{"compound": "AuAgCl5", "space_group": "#12", "method": "HSE", "calculated Eg [eV]": 0.00}
{"compound": "Cs2Sr2PAs", "space_group": "#99", "method": "HSE", "calculated minimum vertical band gap [eV]": 1.921, "Voigt–Reuss–Hill shear modulus [GPa]": 8.78, "polycrystalline Young's modulus (Hill) [GPa]": 22.90, "elastic stiffness coefficient c11 [GPa]": 39.28, "elastic stiffness coefficient c12 [GPa]": 5.79, "elastic stiffness coefficient c13 [GPa]": 13.15}
{"compound": "TaCo4Cu", "space_group": "F-43m", "system": "+4.5% biaxial strain in the (001) plane", "method": "LDA", "magnetic moment [Bohr magnetons per atom]": 0.52}
{"compound": "PtN2O2", "space_group": "R-3m", "method": "rev-vdW-DF2", "hole effective mass (harmonic mean over directions) [m0]": 3.661, "Voigt–Reuss–Hill shear modulus [GPa]": 20.93, "polycrystalline Young's modulus (Hill) [GPa]": 53.92, "elastic stiffness coefficient c11 [GPa]": 194.3, "elastic stiffness coefficient c12 [GPa]": 51.70}
{"compound": "C12H12S4", "space_group": "P21/c", "method": "DD-RSH-CAM", "calculated minimum vertical band gap [eV]": 3.432}
{"compound": "WO3", "space_group": "#113", "method": "r²SCAN", "cell volume per atom [Å³ per atom]": 14.0, "experimental value": "WO3 (P21/c): volume = 13.22 Å³/atom (diffraction)"}
{"compound": "CuHgInTe3", "space_group": "#8", "method": "M06-SX", "calculated Eg [eV]": 0.72}
{"compound": "CdZnSnO4", "space_group": "#10", "method": "r²SCAN", "a [Å]": 5.342, "lattice constant b [Å]": 3.130, "unit-cell edge length c [Å]": 10.08, "density [g/cm^3]": 7.109, "average nearest-neighbor distance [Å]": 2.070, "lattice angle β of the conventional cell [deg]": 91.36}